Calculated properties

Ag2V3S6Te (No. 189), uniaxially strained by +2.4% along [1-100], zero transverse strain; vdW-DF; DOS within ~0.4 eV of E_F 0.481 states/eV per atom
BiSbTe2 (P3m1), -3.6% biaxial strain in the (0001) plane; MACE-MPA-0+D3(BJ) (machine-learned potential); softest optical mode frequency at q = 0 (negative if unstable) 19.93 cm^-1
LuGaO3 (No. 194), uniaxially strained by -3.6% along [1-100], zero transverse strain; PBE0@PBE; computed bandgap energy 5.52 eV
InGaS3 (No. 161), -3% isotropic strain within the (0001) plane; PBEsol; softest optical mode frequency at q = 0 (negative if unstable) 62.75 cm^-1
ordered CsCl0.5Br0.5 (No. 225); WC (remark: without LO-TO splitting); highest-frequency Γ mode without LO–TO splitting 99 cm^-1
SrZrO3 (No. 127); WC (remark: doubtful: it includes the strain energy of another functional's geometry); relative total energy (Pnma phase taken as zero) 19.50 meV atom⁻¹
YScAl2N4 (No. 25), -2% isotropic strain within the (001) plane; PBE; hole effective mass m_h* harmonically averaged over directions 0.427 m₀; elastic strain energy 12.64 meV atom⁻¹; mean in-plane stress σ_∥ (positive = tensile) -9.351 GPa
MgPbO2 (No. 129); PBEsol; effective mass of electrons 0.38 m₀
YSc6InN8 (No. 25), +1.5% isotropic strain within the (001) plane; MACE-MPA-0 (machine-learned potential); volume 12.4 Å3/atom
AgTi3Se6 (No. 164); LDA; formation energy from the elements -1.02 eV/atom
LiCuO (No. 139); PBEsol; formation energy from the elements -1.20 eV/atom; vs experimental value: formation enthalpy -391.1 kJ/mol, or -1.351 eV/atom (powder, 298 K, HCl solution calorimetry at room temperature)
T1-phase NaNbO3 (No. 63), -3% isotropic strain within the (001) plane; PBEsol; unit-cell edge length a 7.489 Å; cell parameter along the b axis 7.572 Å; cell length c 7.929 Å; ρ 4.842 g/cm^3; average nearest-neighbour interatomic distance 2.042 Å; min. Na–1NN distance 2.313 Å; vs experimental value: unstrained NaNbO3 (orthorhombic, Pbcm): density 4.55 g/cm³